tetragonal K2MgCl4 (I4/mmm, no. 139) by SevenNet-0 (machine-learned potential) => mean atomic volume 28.3 Å³ per atom
Ta2O5 (Cmmm), W substituting for Ta, 1 in 8 by r2SCAN => calculated max. energy gap near E_F 2.387 eV, calculated HOMO-LUMO energy gap ΔE_HL 0.000 eV [measured: undoped Ta2O5 (phase not stated): band gap = 3.9 eV]
rhombohedral InGaO3 (R3c, no. 161) by PW91 => mean atomic volume 11.5 Å³ per atom [measured: InGaO3 (P63/mmc): volume = 11.42 Å³/atom (diffraction)]
Sb4Se3Te3, sheet by LDA (remark: doubtful) => VBM depth below vacuum 5.11 eV
Lu2TaNbO8 (Immm) by PBE (remark: doubtful: it includes the strain energy of another functional's geometry) => ΔE_f -3.10 eV/atom
trigonal Mo4W2C3Si3 (P321, no. 150) by PBEsol => calculated band gap E_g 0.00 eV
orthorhombic ordered CrP0.5As0.5 (Pmn21, no. 31), (100) surface, 7.8 Å film by PBEsol (remark: doubtful) => DOS within ~0.2 eV of E_F 1.096 states/eV per atom
Cs2InAlBr4Cl2 (I4/mmm), (100) surface, 15.8 Å film by PBEsol (remark: doubtful: the cells may differ in a second way, such as a distortion that only some of them made, so their differences needn't come from the stated change) => VBM depth below vacuum 5.80 eV
orthorhombic Ba2PdO3 (Immm, no. 71) by r2SCAN => calculated band gap E_g 0.29 eV
trigonal Si2CGe (P3m1, no. 156), neutral Si-site vacancy (VSi) (next to 4 Ge), 32-atom cell, from the pure elements by LDA (remark: doubtful: it includes the strain energy of another functional's geometry) => formation energy -0.90 eV
cubic MgLiSn (F-43m, no. 216), (110) surface, 6.7 Å film by PBEsol => vacuum work function 3.47 eV
monoclinic In3Ga2P3As2 (Cm, no. 8) by HSE06 => calculated max. energy gap near E_F 0.665 eV, calculated HOMO-LUMO energy gap ΔE_HL 0.665 eV
trigonal K2NaNb3O9 (P3m1, no. 156) by AM05 (remark: doubtful: it includes the strain energy of another functional's geometry) => ΔE_f -2.56 eV/atom
trigonal Ti4Al2CN (P-3m1, no. 164), Sn atom occupying an Al lattice site (SnAl), 1 in 8 by r2SCAN (remark: doubtful: it includes the strain energy of another functional's geometry) => substitution energy -0.02 eV
tetragonal Ta2NbC3 (I4/mmm, no. 139), N atom occupying a C lattice site (NC) (next to 4 Nb and 2 Ta), 1 in 15 by PET-OMAD-S (machine-learned potential) => substitution energy -1.25 eV
cubic ordered InAs0.75P0.25 (P-43m, no. 215), neutral P-site vacancy (VP), 32-atom cell by PBE => calculated max. energy gap near E_F 0.468 eV, calculated HOMO-LUMO energy gap ΔE_HL 0.000 eV
zabuyelite (dilithium carbonate), (001) surface, 5.8 Å film by RPBE (remark: doubtful: it includes the strain energy of another functional's geometry) => surface energy per unit area 0.13 J m-2
triclinic ordered In0.125Ga0.875As (P1, no. 1), neutral Ga-site vacancy (VGa) (site 7 of 7), 32-atom cell, from the pure elements by MACE-MPA-0 (machine-learned potential) => formation energy 2.33 eV
WMoO6 (Pmn21), sheet, 1 layer by HSE06@PBE => calculated band gap E_g 2.75 eV
monoclinic In2AlPAs2 (Cm, no. 8), (010) surface, 8.4 Å film by rSCAN => VBM depth below vacuum 5.51 eV
tetragonal Co3Ni (P4/mmm, no. 123), (110) surface, 5.2 Å film by MACE-MPA-0 (machine-learned potential) => surface energy per unit area 2.57 J m-2
hexagonal HfMoN2 (P-6m2, no. 187), neutral H in an interstitial position (H(i)), 36-atom cell by PBEsol => DOS within ~0.4 eV of E_F 0.277 states/eV per atom
trigonal Ta2TiC3 (P-3m1, no. 164), (10-10) surface, 8.1 Å film by PBE => calculated band gap E_g 0.00 eV
trigonal Pb2SnS2Te (P3m1, no. 156), neutral S interstitial (S(i)), 24-atom cell, from the pure elements by MACE-MPA-0 (machine-learned potential) => formation energy 1.21 eV
BiSbSe2Te (Cm), Cl substituting for Se (site 1 of 4), 1 in 12 by rev-vdW-DF2 => calculated max. energy gap near E_F 0.348 eV, calculated HOMO-LUMO energy gap ΔE_HL 0.000 eV [measured: undoped BiSbSe2Te (tetradymite solid solution, R-3m): band gap = 0.3 eV (77 K, scanning tunneling spectroscopy)]
In2GaAlO6 (P-6m2), neutral O vacancy (next to 1 Ga and 3 In), 30-atom cell by PBEsol => average outward relaxation of the first-neighbor shell around the defect -0.033 Å, displacement d_max of the most displaced host atom 0.158 Å
trigonal HgZn5SeTe5 (P3m1, no. 156), Ga atom occupying a Zn lattice site (GaZn) (site 2 of 5), 1 in 15 by HSE06 => calculated max. energy gap near E_F 0.589 eV, calculated HOMO-LUMO energy gap ΔE_HL 0.000 eV
ZrGa2 (Cmmm), (010) surface, 19.5 Å film by PBE => surface energy per unit area 1.19 J m-2
orthorhombic ZnCu2O3 (Pmmn, no. 59) by r2SCAN => DOS within ~0.4 eV of E_F 0.349 states/eV per atom
tetragonal PtNi3Al4 (P4/mmm, no. 123) by PBEsol => length of lattice vector a 2.897 Å, lattice parameter c 11.81 Å, mass per unit volume 8.026 g/cm^3, nearest-neighbor distance averaged over all atoms 2.506 Å, shortest interatomic contact 2.486 Å
monoclinic Y2ScInN4 (C2/m, no. 12), (010) surface, 5.0 Å film by PBE (remark: doubtful: it includes the strain energy of another functional's geometry) => surface energy per unit area 2.33 J m-2
tetragonal Ba2S3 (I41md, no. 109), (110) surface, 8.3 Å film by r2SCAN => E_vac − E_CBM 2.12 eV